Benchmark for Ba2MgH6 (P-3m1)

Lattice constant a
- calculated, r2SCAN: 5.685 Å
- calculated, HSE06: 5.676 Å
- expt.: 5.726 Å (powder, diffraction)

Lattice constant c
- calculated, HSE06: 4.507 Å
- calculated, r2SCAN: 4.513 Å
- expt.: 4.519 Å (298 K, synchrotron powder XRD)
- expt.: 4.515 Å (powder, diffraction)